Computed values

PtAg3Sn4 [P2/m]; vdW-DF2; average volume per atom: 27 Å^3/atom
pseudobrookite-type magnesium dititanate, +1.5% biaxial strain in the (001) plane; GFN1-xTB (tight binding); average volume per atom: 10 Å^3/atom; vs experiment: unstrained MgTi2O5 (Cmcm): volume 11.37 Å³/atom (diffraction)
TeSe [F4̄3m]; revPBE+D3(BJ); average volume per atom: 37 Å^3/atom
rock-salt indium(III) nitride, at 10 GPa; PET-OMAD-S (machine-learned potential); average volume per atom: 12 Å^3/atom; vs experiment: InN (P63mc) at ambient pressure: volume 15.39 Å³/atom (diffraction)
Pb₂SbVO₆ [Amm2]; GGA-PBE; average volume per atom: 19 Å^3/atom
La₃Mn₃Al₂C₂ [P4̄m2], at 4 GPa; MACE-MPA-0 (machine-learned potential); average volume per atom: 18 Å^3/atom
Gd2PdGa10 [I4/mmm]; PBE+U; average volume per atom: 20 Å^3/atom
ScInGaN3 [P3m1]; LDA; average volume per atom: 11 Å^3/atom
titania (TiO₂) [P3₂21], +2.4% biaxial strain in the (0001) plane; Buckingham (force field); average volume per atom: 22 Å^3/atom; vs experiment: unstrained TiO2 (P42/mnm): volume 10.40 Å³/atom (diffraction)
Ba3Fe2O6 [I4/mmm]; PET-OMat-S (machine-learned potential); average volume per atom: 16 Å^3/atom
ordered Mg₀.₁₂₅Zn₀.₈₇₅O [Pm], +1.6% uniaxial strain along [010]; GGA-PBE; average volume per atom: 12 Å^3/atom
zinc telluride (ZnTe) [F4̄3m]; Stillinger-Weber (force field); average volume per atom: 28 Å^3/atom; vs experiment: volume 28.08 Å³/atom (diffraction)
ReO3-type tungsten(VI) oxide; BLYP; average volume per atom: 14 Å^3/atom; vs experiment: WO3 (P21/c): volume 13.24 Å³/atom (diffraction)
Ru₂PtNi [P3m1]; optB88-vdW; average volume per atom: 14 Å^3/atom
In3GaP4 [Cm], -1% biaxial strain in the (100) plane; PET-MAD-S 1.6 (machine-learned potential); average volume per atom: 24 Å^3/atom
InBGaAl₂P₅ [R3m]; r²SCAN; average volume per atom: 20 Å^3/atom
ordered Ga₀.₇₅Al₀.₂₅N [Cm], Cm order with 33% unlike pairs; GFN1-xTB (tight binding); average volume per atom: 13 Å^3/atom
rock-salt germanium monosulfide; r²SCAN; average volume per atom: 19 Å^3/atom; vs experiment: GeS (Pnma): volume 20.48 Å³/atom (diffraction)
MgCd2HgTe4 [Cm], -2.4% uniaxial strain along [001]; GGA-PBEsol; average volume per atom: 34 Å^3/atom
Ta₂Al₃C₄ [P6₃/mmc], at 7.5 GPa; PET-OMat-S (machine-learned potential); average volume per atom: 11 Å^3/atom
ScNbSe₄ [P6̄m2], -2.4% biaxial strain in the (0001) plane; PBE+D3(BJ); average volume per atom: 21 Å^3/atom
CoNiSi₄ [R3̄m], -0.5% uniaxial strain along [1-100]; SevenNet-0 (machine-learned potential); average volume per atom: 13 Å^3/atom
VCr₂O₆ [P4₂/mnm]; PET-OMat-S (machine-learned potential); average volume per atom: 10 Å^3/atom
CeZrNi₄ [F4̄3m], +1% uniaxial strain along [111]; SevenNet-0 (machine-learned potential); average volume per atom: 15 Å^3/atom